First-principles data

EV93 run on monoclinic wolframite NbScO4, substitutional hafnium on the scandium site, site fraction 1/4 finished: theoretical maximum gap around the Fermi energy = 3.364 eV, theoretical HOMO-LUMO gap = 0.000 eV; vs lab value: NbScO4 (P2/c): optical gap 4.8 eV (from a fit with excitons, not a Tauc plot, at room temperature, by diffuse reflectance, on a powder)
HSE06@PBE run on HfS2 (Fd-3m) finished: theoretical energy band gap = 1.53 eV; vs lab value: HfS2 (P-3m1): band gap 2.06 eV (20 K, transmittance and thermoreflectance)
SevenNet-l3i5 (machine-learned potential) run on PtCo2Fe (P4mm, #99), neutral cobalt monovacancy (next to 8 Co and 4 Fe), pure-element reservoirs, 32-atom supercell finished: E_f = 1.56 eV
r²SCAN run on In2NiTe4 (I-4, #82), substitutional platinum on the nickel site, site fraction 1/5 finished: density of states within about 0.4 eV of the Fermi energy = 0.715 states/eV per atom
GGA-PBEsol run on La8As5P (I-4, #82) finished: ΔEf = -1.35 eV/atom
r2SCAN+rVV10 run on AuCsSe3 (100) (C2/c, #15), thickness t = 9.1 Å finished: valence band maximum below the vacuum level = 4.91 eV
HSE run on Pt4SrB (P6/mmm, #191), neutral platinum monovacancy (13-fold site), 36 atoms per supercell finished: density of states within about 0.4 eV of the Fermi energy = 0.325 states/eV per atom
HSE06+D3(BJ) run on TeI4 (P-1, #2), neutral lithium interstitial defect, 30-atom supercell, I-rich conditions (remark: doubtful: it includes the strain energy of another functional's geometry) finished: E_f = -1.69 eV
GGA-PBEsol run on CdCoMnSi (P4mm, #99) finished: bulk modulus B = 154 GPa
GGA-PBEsol run on InZnRbAs2 (100) (C2/m, #12), thickness t = 20.2 Å finished: surface energy σ = 0.41 J/m^2
r²SCAN run on Sn2ZnLu (P4/nmm, #129) finished: length of lattice vector a = 4.284 Å, cell length c = 9.697 Å, ρ = 8.915 g/cm³, mean NN distance = 2.927 Å, shortest interatomic distance d_min = 2.791 Å
DD-PBE0 run on SnZnSc6N8 (P-42m, #111) finished: theoretical maximum gap around the Fermi energy = 2.647 eV, theoretical HOMO-LUMO gap = 2.647 eV
SOGGA11 run on GaCoRuV (P4mm, #99), neutral ruthenium monovacancy, pure-element reservoirs, 32-atom supercell (remark: doubtful: it includes the strain energy of another functional's geometry) finished: E_f = 0.74 eV
r2SCAN+SOC run on MgCa2Sr2 (110) (I4/mmm, #139), thickness t = 11.7 Å finished: density of states within about 0.2 eV of the Fermi energy = 1.032 states/eV per atom
SevenNet-0 (machine-learned potential) run on WMoRb2Cl12 (R-3m, #166) (remark: doubtful: it relaxed to a cell whose proportions differ from the given one's by over 8%) finished: volume per atom = 32.0 Å³/atom
r2SCAN+rVV10 run on GaCrSe3 (Cc, #9), substitutional nickel on the chromium site, site fraction 1/6 finished: net μ_spin per cell = 16 Bohr magnetons, maximum local spin moment = 3.074 Bohr magnetons
RS-DDH run on MgB2F8 (C2/m, #12), neutral fluorine monovacancy (site 1 of 3), 33 atoms per supercell finished: theoretical HOMO-LUMO gap = 6.926 eV, net μ_spin per cell = 1 Bohr magnetons, maximum local spin moment = 0.146 Bohr magnetons
HSE run on HfSb (P213, #198), substitutional niobium on the hafnium site, site fraction 1/16 finished: density of states within about 0.4 eV of the Fermi energy = 0.336 states/eV per atom
HSE12s run on CuPdIrTi (110) (F-43m, #216), thickness t = 8.5 Å finished: theoretical energy band gap = 0.00 eV
GGA-PBEsol run on Ga2NiRh3 (110) (P4/mmm, #123), thickness t = 8.4 Å (remark: doubtful) finished: spin polarization near the Fermi level = -17.62 %
r²SCAN run on Ti3Fe2Pd (P4/mmm), (110) surface, 10.1 Å film finished: work function = 4.34 eV
HSE run on Mg2BaAs2 (100) (I4/mmm, #139), thickness t = 4.3 Å finished: E_vac − E_CBM = 2.29 eV
HSE run on NbW3Se6Te2 (P3m1) finished: density of states within about 0.4 eV of the Fermi energy = 0.194 states/eV per atom
GGA-PBEsol run on Hg5CdSe6 (P31m, #157) finished: shear modulus (VRH average) = 13.92 GPa, modulus of elasticity (Hill average) = 38.28 GPa, E_mix (ref. CdSe and HgSe, both P63mc) = 2.199 meV per atom, Hill-averaged Poisson ratio = 0.375, polycrystalline longitudinal sound velocity = 3.026 km s⁻¹, polycrystalline transverse sound velocity = 1.353 km s⁻¹
GGA-PBEsol run on Cu2Ag5 (100) (C2/m, #12), thickness t = 9.5 Å finished: surface energy σ = 1.34 J/m^2
PET-OMAD-S (machine-learned potential) run on MgPd6Zn5 (Cmmm), (010) surface, 12.3 Å film finished: surface energy σ = 1.46 J/m^2
r²SCAN run on SnHg3Se4 (I-42m), (100) surface, 6.3 Å film finished: mean NN distance = 2.480 Å, film thickness (nucleus to nucleus) = 6.458 Å, shortest interatomic distance d_min = 2.452 Å
GGA-PBEsol run on W5Ta (C2/m, #12), neutral antisite tungsten on the tantalum sublattice, 36-atom supercell, Ta-rich conditions finished: E_f = 0.44 eV
GGA-PBEsol run on Pd2Au6Al (C2/m) (remark: without LO-TO splitting) finished: highest phonon wavenumber at q = 0 (without LO–TO splitting) = 329 cm⁻¹
GGA-PBEsol run on RhTi2 (I4/mmm, #139), substitutional zinc on the rhodium site, site fraction 1/9 finished: density of states within about 0.4 eV of the Fermi energy = 0.649 states/eV per atom
r²SCAN run on FeMn3Si4 (R3, #146), neutral silicon monovacancy (next to 1 Fe, 6 Mn and 6 Si), 32 atoms per supercell finished: mean outward relaxation of the nearest neighbours around the defect = -0.025 Å, maximum host-atom displacement Δr_max = 0.059 Å
r²SCAN run on HfZr3S6 (C2/m), (010) surface, 10.7 Å film finished: surface energy σ = 0.75 J/m^2